Computed values

crystal, symmetry, method, cell volume per atom [Å³ per atom], observed
RbSbS2, P-1, DFT-PBEsol, 29, RbSbS2 (P1): volume 29.52 Å³/atom (diffraction)
monoclinic VNbZrGe6, P2, SG4, 16, -
SrO3, Aea2, DFT-HSE06, 14, -
monoclinic CuScSrTe3, P21/m, r²SCAN+rVV10, 28, -